Li4TaBiNbVO12 [R3] by DFT (PBEsol) → formation energy -2.22 eV atom⁻¹
ordered Si0.5Ge0.5 [R-3m] by PET-OMat-S (machine-learned potential) → formation energy 0.02 eV atom⁻¹
GeSb2SeTe3 [R3m], two-dimensional structure, thickness 1 layer by WC (remark: doubtful: it includes the strain energy of another functional's geometry) → formation energy -0.10 eV atom⁻¹
WMoReS6 [Cm], sheet, 1 layer by rev-vdW-DF2 → formation energy -0.72 eV atom⁻¹
RuCuAl4 [P4/mmm] by DFT (PBEsol) → formation energy -0.23 eV atom⁻¹
FeCo2Ni [P4/mmm] by DFT (PBEsol) → formation energy -0.02 eV atom⁻¹
Cd2As3P [C2] by PET-OMat-S+D3(BJ) (machine-learned potential) → formation energy 0.00 eV atom⁻¹
La2Sb [I4/mmm] by DFT (PBE) → formation energy -0.90 eV atom⁻¹; vs experiment: formation enthalpy -293.8 kJ/mol (300 K, direct-reaction isoperibol calorimetry)
Ge5SiAsP5 [Cm], two-dimensional structure, thickness 1 layer by PBEsol+D3(BJ) (remark: doubtful: it includes the strain energy of another functional's geometry) → formation energy 0.13 eV atom⁻¹
Cd2SeSO8 [Amm2] by DFT (PBE) → formation energy -1.11 eV atom⁻¹
PtSn4 [Ccce] by DFT (PBEsol) → formation energy -0.34 eV atom⁻¹
CuCrAsBr [R3m] by PET-OMat-S (machine-learned potential) → formation energy -0.02 eV atom⁻¹